First-principles data

Zn3CdO2S2 (C2) was studied in DFT (PBEsol), where its longitudinal wave velocity of the polycrystalline aggregate equals 5.158 km/s, its aggregate shear-wave velocity V_S equals 2.390 km/s and its elastic Debye temperature θ_D equals 317.3 K.
L12 VPd3 was studied in SevenNet-0 (machine-learned potential) (remark: not the ground state), where its longitudinal wave velocity of the polycrystalline aggregate equals 4.769 km/s, its aggregate shear-wave velocity V_S equals 2.348 km/s and its elastic Debye temperature θ_D equals 319.2 K. When VPd3 (I4/mmm) is measured, the longitudinal speed of sound is 5.14 km/s (by ultrasonic measurement, on a polycrystal) and the transverse speed of sound is 2.664 km/s (polycrystal, ultrasonic).
Within DFT (PBEsol), monoclinic BeZnTeSe (#9) is found to have a longitudinal wave velocity of the polycrystalline aggregate of 4.538 km/s, an aggregate shear-wave velocity V_S of 2.568 km/s and an elastic Debye temperature θ_D of 303.6 K.
BaAgAuGa2 (Imm2) was studied in DFT (PBEsol), where its longitudinal wave velocity of the polycrystalline aggregate equals 3.283 km/s, its aggregate shear-wave velocity V_S equals 1.525 km/s and its elastic Debye temperature θ_D equals 181.2 K.